Calculated properties

[DFT (PBEsol)] magnesium zinc oxide (MgZn3O4) [P3m1], at 9 GPa: cell length a = 3.195 Å, cell parameter along the c axis = 20.28 Å, D_calc = 5.270 g cm⁻³, mean NN distance = 1.936 Å, shortest center-to-vertex distance in the Mg coordination polyhedron = 1.921 Å, distance from magnesium to the furthest atom in its first coordination sphere = 1.942 Å
[PBE+U] Gd3Ni6Ga2 [Im-3m]: cell length a = 8.954 Å; vs experimental value: a = 8.921 Å (Ce3Ni6Si2 type)
[DFT (PBEsol)] manganese oxide (Mn2O3) [R-3c], spins ferromagnetic: cell length a = 4.743 Å, cell parameter along the c axis = 13.50 Å, D_calc = 5.980 g cm⁻³, mean NN distance = 1.896 Å; vs experimental value: Mn2O3 (bixbyite, Tl2O3 type, Ia-3): density 5.032 g/cm³ (298 K, X-ray density)
[r2SCAN+D3(BJ)] TaMo3S5Se3 [P3m1], +1% biaxial strain in the (0001) plane: cell length a = 3.291 Å, cell parameter along the c axis = 24.98 Å, D_calc = 6.138 g cm⁻³, mean NN distance = 2.468 Å, shortest center-to-vertex distance in the S coordination polyhedron = 2.420 Å, distance from sulfur to the furthest atom in its first coordination sphere = 2.463 Å
[r2SCAN meta-GGA] LiCa3MgB3N6 [R-3m]: cell length a = 10.02 Å, cell parameter along the c axis = 5.790 Å, D_calc = 2.652 g cm⁻³, mean NN distance = 1.720 Å, shortest center-to-vertex distance in the N coordination polyhedron = 1.328 Å, distance from nitrogen to the furthest atom in its first coordination sphere = 1.328 Å
[DFT (PBE)] nickel magnesium aluminum carbide (Ni6MgAlC2) [P4/mmm], +3% biaxial strain in the (001) plane: cell length a = 3.906 Å, cell parameter along the c axis = 7.471 Å, D_calc = 6.228 g cm⁻³, mean NN distance = 2.063 Å, shortest center-to-vertex distance in the Al coordination polyhedron = 2.598 Å, distance from aluminum to the furthest atom in its first coordination sphere = 2.762 Å
[rev-vdW-DF2] WMoSeTe3 [P3m1], at 3 GPa: cell length a = 3.434 Å, cell parameter along the c axis = 13.34 Å, D_calc = 9.041 g cm⁻³, mean NN distance = 2.661 Å, shortest center-to-vertex distance in the Se coordination polyhedron = 2.553 Å, distance from selenium to the furthest atom in its first coordination sphere = 2.553 Å
[DFT (PBE)] gallium aluminum antimonide (Ga6AlSb7) [R3m], +2.4% uniaxial strain along [0001]: cell length a = 4.381 Å, cell parameter along the c axis = 77.11 Å, D_calc = 5.044 g cm⁻³, mean NN distance = 2.698 Å, shortest center-to-vertex distance in the Sb coordination polyhedron = 2.697 Å, distance from antimony to the furthest atom in its first coordination sphere = 2.739 Å
[r2SCAN meta-GGA] Cd5S4Se [Cm], +3% biaxial strain in the (010) plane: cell length a = 14.34 Å, lattice parameter b = 4.077 Å, cell parameter along the c axis = 10.59 Å, D_calc = 4.747 g cm⁻³, mean NN distance = 2.583 Å, shortest center-to-vertex distance in the Se coordination polyhedron = 2.660 Å
[PBE+D3(BJ)] Cu2PBr [P-6m2]: cell length a = 3.934 Å, cell parameter along the c axis = 18.03 Å, D_calc = 4.905 g cm⁻³, mean NN distance = 2.308 Å, shortest center-to-vertex distance in the Cu coordination polyhedron = 2.271 Å, distance from copper to the furthest atom in its first coordination sphere = 2.663 Å
[DFT (PBE)] Co3TiSi8 [Cmmm], at 4 GPa: cell length a = 7.053 Å, lattice parameter b = 12.57 Å, cell parameter along the c axis = 3.674 Å, D_calc = 4.581 g cm⁻³, mean NN distance = 2.321 Å, avg. NN distance at the Ti site (8 neighbors) = 2.539 Å
[DFT (PBEsol)] hafnium sulfide (HfS2), freestanding sheet: cell length a = 3.600 Å, mean NN distance = 2.534 Å, geometric thickness (center to center of the outermost atoms) = 2.898 Å
[r2SCAN meta-GGA] Ag3Cu3Sn2 intermetallic [Pm], +1.6% biaxial strain in the (001) plane: cell length a = 4.937 Å, lattice parameter b = 4.508 Å, cell parameter along the c axis = 6.005 Å, D_calc = 9.341 g cm⁻³, mean NN distance = 2.709 Å, shortest center-to-vertex distance in the Cu coordination polyhedron = 2.610 Å
[DFT (PBE)] Cd2Mn2SeTe3 [P3m1], +0.5% uniaxial strain along [1-100]: cell length a = 4.169 Å, cell parameter along the c axis = 13.66 Å, D_calc = 6.456 g cm⁻³, mean NN distance = 2.889 Å, shortest center-to-vertex distance in the Mn coordination polyhedron = 2.778 Å, distance from manganese to the furthest atom in its first coordination sphere = 3.510 Å
[DFT (PBE)] In3GaSbAs3 [R3m], -1% biaxial strain in the (0001) plane: cell length a = 4.341 Å, cell parameter along the c axis = 43.10 Å, D_calc = 5.388 g cm⁻³, mean NN distance = 2.623 Å, shortest center-to-vertex distance in the As coordination polyhedron = 2.489 Å, distance from arsenic to the furthest atom in its first coordination sphere = 2.678 Å
[rev-vdW-DF2] PbSnBr2I2 [Pm], +1.6% biaxial strain in the (001) plane: cell length a = 7.813 Å, lattice parameter b = 4.519 Å, cell parameter along the c axis = 32.94 Å, D_calc = 5.279 g cm⁻³, mean NN distance = 3.095 Å, shortest center-to-vertex distance in the Sn coordination polyhedron = 2.952 Å
[r2SCAN meta-GGA] Be2Ir4GaAl intermetallic [R-3m], -1.6% biaxial strain in the (0001) plane: cell length a = 4.052 Å, cell parameter along the c axis = 20.50 Å, D_calc = 15.10 g cm⁻³, mean NN distance = 2.484 Å, shortest center-to-vertex distance in the Al coordination polyhedron = 2.492 Å, distance from aluminum to the furthest atom in its first coordination sphere = 2.537 Å
[r2SCAN meta-GGA] tantalum oxide (Ta2O5) [Cmmm], +0.8% uniaxial strain along [100]: cell length a = 3.876 Å, lattice parameter b = 13.00 Å, cell parameter along the c axis = 3.863 Å, D_calc = 7.538 g cm⁻³, mean NN distance = 1.939 Å, shortest center-to-vertex distance in the O coordination polyhedron = 1.903 Å; vs experimental value: unstrained Ta2O5 (phase not stated): density 8.2 g/cm³ (given as specific gravity)
[DFT (PBEsol)] theta-Al2Cu, at 9 GPa: cell length a = 5.858 Å, cell parameter along the c axis = 4.716 Å, D_calc = 4.823 g cm⁻³, mean NN distance = 2.453 Å, shortest center-to-vertex distance in the Cu coordination polyhedron = 2.358 Å, distance from copper to the furthest atom in its first coordination sphere = 2.501 Å; vs experimental value: Al2Cu (theta, tetragonal, I4/mcm) at ambient pressure: a = 6.067, c = 4.877 Å (diffraction); Al2Cu (θ, I4/mcm) at ambient pressure: density 4.36 g/cm³
[DFT (PBEsol)] barium strontium silicide (BaSrSi4) [P2/m], -0.75% biaxial strain in the (010) plane: cell length a = 5.091 Å, lattice parameter b = 4.025 Å, cell parameter along the c axis = 6.893 Å, D_calc = 3.965 g cm⁻³, mean NN distance = 2.651 Å, shortest center-to-vertex distance in the Ba coordination polyhedron = 3.170 Å
[PBE+D3(BJ)] In3GaSe3S [P3m1], -2% biaxial strain in the (0001) plane: cell length a = 3.842 Å, cell parameter along the c axis = 16.61 Å, D_calc = 5.343 g cm⁻³, mean NN distance = 2.565 Å, shortest center-to-vertex distance in the S coordination polyhedron = 2.524 Å, distance from sulfur to the furthest atom in its first coordination sphere = 2.524 Å
[r2SCAN meta-GGA] Ta3Al5 [Pmmm], +2.4% biaxial strain in the (010) plane: cell length a = 3.943 Å, lattice parameter b = 3.964 Å, cell parameter along the c axis = 8.440 Å, D_calc = 8.531 g cm⁻³, mean NN distance = 2.791 Å, shortest center-to-vertex distance in the Al coordination polyhedron = 2.780 Å
[r2SCAN meta-GGA] Pb2SSe [P4/nmm], -0.8% uniaxial strain along [001]: cell length a = 4.301 Å, cell parameter along the c axis = 12.08 Å, D_calc = 7.808 g cm⁻³, mean NN distance = 2.976 Å, shortest center-to-vertex distance in the Pb coordination polyhedron = 2.941 Å, distance from lead to the furthest atom in its first coordination sphere = 3.095 Å
[DFT (PBEsol)] TiCo2NiSi2 [Pmc21], -3% uniaxial strain along [100]: cell length a = 3.411 Å, lattice parameter b = 7.692 Å, cell parameter along the c axis = 5.211 Å, D_calc = 6.817 g cm⁻³, mean NN distance = 2.344 Å, shortest center-to-vertex distance in the Ti coordination polyhedron = 2.485 Å